Computed values

NdFe2Ge2 in I4/mmm by r²SCAN → elastic shear modulus 55 GPa, Young modulus 140 GPa
ordered Cd0.5Zn0.5Te0.75S0.25 in C2 by r²SCAN+rVV10 → elastic shear modulus 20 GPa, Young modulus 53 GPa
P in P-3m1 by r²SCAN+D4 → elastic shear modulus 29 GPa, Young modulus 68 GPa [experimental value: P (white, I-43m): shear modulus = 1.77 GPa, Young's modulus = 4.61 GPa]
V5Ge2B in I4/mcm by r²SCAN → elastic shear modulus 124 GPa, Young modulus 309 GPa
Rb3Au4 in Cmcm by GGA-PBEsol → elastic shear modulus 12 GPa, Young modulus 30 GPa
Ag2SiSe3 in Cc by r²SCAN → elastic shear modulus 16 GPa, Young modulus 42 GPa
pyrope (Mg3Al2Si3O12) by r²SCAN → elastic shear modulus 94 GPa, Young modulus 239 GPa [experimental value: shear modulus = 92 GPa (295 K, Voigt-Reuss-Hill average of measured elastic constants)]
CdGa4Sb4Se in R3m by r²SCAN+rVV10 → elastic shear modulus 30 GPa, Young modulus 76 GPa
Nd2Ga2Ge in Cmcm by r²SCAN → elastic shear modulus 53 GPa, Young modulus 130 GPa
NaCrF4 in P21/c by r²SCAN+U → elastic shear modulus 19 GPa, Young modulus 51 GPa
LiBaScS3 in Cmcm by r²SCAN → elastic shear modulus 37 GPa, Young modulus 92 GPa
FeZrF6 in R-3 by r²SCAN → elastic shear modulus 14 GPa, Young modulus 27 GPa
Pd3Ag4 in R-3m by r²SCAN → elastic shear modulus 45 GPa, Young modulus 121 GPa
Tm4Mn4Sn7 in I4/mmm by r²SCAN → elastic shear modulus 48 GPa, Young modulus 117 GPa
BaCu2SnSe4 in P3121 by r²SCAN → elastic shear modulus 22 GPa, Young modulus 58 GPa
CaCoC in P42/mmc by r²SCAN → elastic shear modulus 52 GPa, Young modulus 131 GPa
Zr32C31 in Pm-3m by r²SCAN → elastic shear modulus 169 GPa, Young modulus 404 GPa
Nb3Al2 in P4/mbm by r²SCAN → elastic shear modulus 104 GPa, Young modulus 258 GPa
HfZnAl2 in P4/mmm by r²SCAN → elastic shear modulus 86 GPa, Young modulus 208 GPa
Ag2BeSiS4 in I-4 by r²SCAN+rVV10 → elastic shear modulus 21 GPa, Young modulus 59 GPa
AlB2-type MnB2 by r²SCAN → elastic shear modulus 166 GPa, Young modulus 388 GPa
CuGeAsS in R3m by r²SCAN+rVV10 → elastic shear modulus 40 GPa, Young modulus 103 GPa
TaCo3Ga2 in P-3m1 by GGA-PBEsol → elastic shear modulus 89 GPa, Young modulus 235 GPa
Ca3N in P63/mcm by GGA-PBEsol → elastic shear modulus 14 GPa, Young modulus 35 GPa
Ra2MnS3 in Pnma by r²SCAN+rVV10 → elastic shear modulus 25 GPa, Young modulus 64 GPa
Y6Ni2Rh in Immm by r²SCAN → elastic shear modulus 24 GPa, Young modulus 64 GPa
C14 MgCo2 by r²SCAN → elastic shear modulus 56 GPa, Young modulus 146 GPa
TaWB in P4/mbm by r²SCAN → elastic shear modulus 188 GPa, Young modulus 464 GPa
Cd2ZrO4 in C2/m by r²SCAN → elastic shear modulus 33 GPa, Young modulus 89 GPa
perovskite NdCrO3 by r²SCAN+U → elastic shear modulus 100 GPa, Young modulus 255 GPa
RaAs8 in P-1 by r²SCAN → elastic shear modulus 18 GPa, Young modulus 46 GPa
NaMg2F5 in Cmcm by r²SCAN → elastic shear modulus 35 GPa, Young modulus 90 GPa